- Zr<sub>3</sub>BaO<sub>4</sub>N<sub>2</sub> in C2/m: HSE06 calculated least direct gap 3.67 eV
- Be<sub>3</sub>BaO<sub>4</sub> in P-62c: r2SCAN density 4.39 g/cm³, energy above competing phases 9 meV/atom, cohesive energy 6.04 eV/atom
- FeCoGe2 in P-3m1, No. 164: r2SCAN calculated band gap 0.00 eV
- NiIr6Ge14 in Im-3m: r2SCAN density 11.06 g/cm³, energy above competing phases 99 meV/atom, cohesive energy 5.00 eV/atom, states at Fermi level 0.07 per eV per atom
- TaAg<sub>2</sub>SbO<sub>6</sub> in R-3: r2SCAN+rVV10 energy of formation -1.72 eV per atom
- RuBi<sub>2</sub>O<sub>5</sub> in R-3m: r2SCAN+rVV10 energy of formation -1.08 eV per atom
- Tc<sub>2</sub>OBr<sub>2</sub>Cl<sub>4</sub> in C2/m: r2SCAN+rVV10 net moment 0.00 μB per atom
- ScAl(OH)2F4 in Imma: HSE06 calculated band gap 7.19 eV
- BiFe<sub>3</sub>Ta<sub>3</sub>Sb<sub>2</sub> in P3m1: PBEsol energy of formation -0.21 eV per atom
- InCoTeO<sub>5</sub> in P2<sub>1</sub>/c: r2SCAN+U+rVV10 net moment 0.00 μB per atom
- lanthanum nickel manganite in Cc: r2SCAN+U net moment 0.00 μB per atom [experiment: La2NiMnO6 (P21/c): saturation moment per atom 0.42 μB (polycrystal, magnetization at 5 K)]
- Pt<sub>3</sub>ZnS<sub>4</sub> in P-43n: r2SCAN+rVV10 net moment 0.00 μB per atom